DFT results

Na₃AuAl₄Si₈O₂₄ in P2, No. 3 was studied in the study of doping limits (r2SCAN, against HSE06's band edges), where its E_CBM − E_pin for n-type doping equals 5.20 eV.
Within HSE06 hybrid DFT, KInGe4Se6S4 in I-4 is found to have a calculated minimum direct band gap of 3.09 eV and a calculated E_gap with SO coupling of 2.79 eV.
BaSr₂O₃ in P3̄m1, No. 164 was studied in r2SCAN meta-GGA, where its net spin moment equals 0.00 μB/atom.
β-cadmium diphosphide was studied in G0W0 from r2SCAN, where its calculated G₀W₀ gap equals 2.20 eV. As measured, it has a band gap of 2.02 eV (single crystal, 293 K).
Zr3AlC2 MAX phase in P63/mmc was studied in r2SCAN meta-GGA, where its cell volume per atom equals 16.0 A^3/atom.
Within r2SCAN meta-GGA, SrRu₂O₄ in P2₁/m, No. 11 is found to have a calculated electronic band gap of 0.00 eV.
GeAs₂O₇ in P2₁/c, No. 14 was studied in r2SCAN+rVV10, where its compression modulus equals 54 GPa.
Ga₂Si₃O₉ in P1̄, No. 2 was studied in DD-r2SCANH with spin-orbit coupling, where its calculated electronic band gap equals 7.43 eV.
delafossite silver aluminate in R3̄m, No. 166 was studied in r2SCAN meta-GGA, where its net spin moment equals 0.00 μB/atom.
Al2TiS4 in P-3m1 was studied in r2SCAN+rVV10, where its rigidity modulus equals 22 GPa and its Young's modulus of elasticity equals 57 GPa.
Ca₂Y₂CuAu₃Si₄ in P3̄m1, No. 164 was studied in r2SCAN meta-GGA, where its cell volume per atom equals 20.9 A^3/atom.
The (101̄3) surface plane of Hf₂In in P6₃/mmc, No. 194 was studied in r2SCAN meta-GGA, where its surface energy per unit area equals 1.55 J m⁻².
Within r2SCAN meta-GGA, the (010) surface plane of Ba₃Al₁₂Se₂₀ in Pmn2₁, No. 31 (remark: on (010), nearest to Al) is found to have an energy of dissociatively adsorbed NH₃ with adjacent fragments, using the r²SCAN functional of -2.17 eV.
Within r2SCAN+rVV10, Cs2NaBiCl6 in Fm-3m is found to have a net spin moment of 0.00 μB/atom.
Within r2SCAN meta-GGA, AgInGeS₄ in I4̄, No. 82 is found to have a compression modulus of 34 GPa.
Ni13Ir2O16 in R-3m was studied in r2SCAN+U, where its ΔEf equals -1.09 eV/atom.
AgFeCl₃ in R3̄, No. 148 was studied in r2SCAN meta-GGA, where its largest local moment equals 3.50 μB, its magnetisation μ0M equals 0.00 T and its energy of the lowest non-ferromagnetic order relative to the ferromagnetic state equals -3 meV per magnetic atom.
HfSb₂ (hafnium diantimonide) in I4/mcm, No. 140 was studied in r2SCAN+rVV10, where its cell volume per atom equals 23.6 A^3/atom. When HfSb2 (Pnnm) is measured, the volume is 24.00 Å³/atom (diffraction).
Within r2SCAN+U, TlPbY₁₅Ni₁₅O₅₆ in C2, No. 5 is found to have a ρ_calc of 6.09 g/cm^3.
Within r2SCAN meta-GGA, Ag2ZnO4 in Fddd is found to have a ΔEf of -0.40 eV/atom.
BN (boron nitride) in P6̄m2, No. 187 was studied in r2SCAN meta-GGA, where its cell volume per atom equals 9.3 A^3/atom. Experiment gives BN (F-43m) a volume of 5.91 Å³/atom (diffraction).
Within r2SCAN+rVV10, CsSc₁₂Si₂Te₁₂ in P2/m, No. 10 is found to have a compression modulus of 57 GPa.
The (100) surface plane of RaAcS₂ in Fd3̄m, No. 227 was studied in r2SCAN meta-GGA, where its surface energy per unit area equals 0.49 J m⁻².
Within r2SCAN meta-GGA, L12 ScGa₃ in Pm3̄m, No. 221 is found to have a compression modulus of 83 GPa.